{"compound": "FeYBC", "space_group": "Pmc2₁", "method": "r²SCAN", "magnetic moment [μB/atom]": 0.51}
{"compound": "Fe₂KSb₂", "space_group": "Cmmm", "method": "r²SCAN", "shear modulus [GPa]": 14, "Young's modulus [GPa]": 35}
{"compound": "Al₆MoTi", "space_group": "P4/mmm", "method": "r²SCAN", "volume [Å³/atom]": 15.1}
{"compound": "beta-Li₃AsO₄", "system": "(010) slab", "method": "r²SCAN", "ionization potential [eV]": 6.62}
{"compound": "CoLiPO₄", "space_group": "Cc", "method": "HSE", "volume [Å³/atom]": 12.1, "lab value": "CoLiPO4 (Pnma): volume = 10.11 Å³/atom (300 K, diffraction)"}
{"compound": "BaSrRuNbO6", "space_group": "Fddd", "system": "element: O, hole: whole", "method": "r2SCAN, with a whole hole", "remark": "may be 1 to 2 eV off in a magnet with no gap", "first inflection of the O K edge with a whole hole [eV]": 530.4, "first peak of the O K edge with a whole hole [eV]": 531.2, "tallest peak of the O K edge with a whole hole [eV]": 535.2}
{"compound": "SrPtAs2O5", "space_group": "Pmmn", "method": "r²SCAN", "calculated least direct gap [eV]": 1.99}
{"compound": "AlYB₂O₆", "space_group": "P2₁2₁2₁", "method": "r2SCAN+U", "density [g/cm³]": 4.30}
{"compound": "Y3ThSbO5", "space_group": "Imm2", "system": "(015) surface", "method": "r²SCAN", "surface energy [J/m2]": 0.79}
{"compound": "Cs8Cu6ReF18", "space_group": "Fm-3m", "method": "r2SCAN+U", "remark": "the magnetic order is undecided", "largest atomic moment [μB]": 1.47, "magnetisation [T]": 0.02, "lead of parallel spins over the best other order [meV per magnetic atom]": 0.0}
{"compound": "V₆HfScSr₈O₂₄", "space_group": "Pm3̄m", "system": "double counting: following, bands: r2scan, kelvin: 600", "method": "r2SCAN+DMFT at 600 K, paramagnetic", "paramagnet's gap by DMFT [eV]": 0.0, "paramagnet's largest lasting local moment along one axis by DMFT [μB]": 0.89, "largest instantaneous local moment along one axis by DMFT [μB]": 1.62}
{"compound": "Ti₄ON₄", "space_group": "Cmcm", "method": "the RPA on the bulk modulus (on r2SCAN's orbitals)", "bulk modulus by the RPA [GPa]": 259}
{"compound": "Ta₃Ir₃Sr₂Ba₄O₁₈", "space_group": "P3̄m1", "method": "HSE", "calculated least direct gap [eV]": 3.32}
{"compound": "HgS₂", "space_group": "P4̄2₁m", "method": "r2SCAN+rVV10", "magnetic moment [μB/atom]": 0.00}
{"compound": "HgAs₂S₄", "space_group": "P2₁/c", "method": "the RPA on a reaction (on r2SCAN's orbitals)", "energy given off on taking up O2 by the RPA [eV per molecule]": 4.00}
{"compound": "ZnGeF4", "space_group": "P21", "method": "r²SCAN", "density [g/cm³]": 3.88, "energy above competing phases [meV/atom]": 43, "cohesive energy [eV/atom]": 3.85}